TlIn (Fd-3m) was studied in PBEsol (remark: doubtful: it includes the strain energy of another functional's geometry), where its formation energy equals 0.03 eV/atom.
In the lab, Pt (Fm-3m) shows a bulk modulus of 278 GPa. Within revPBE, cubic platinum (No. 225) is found to have a bulk modulus of 232 GPa.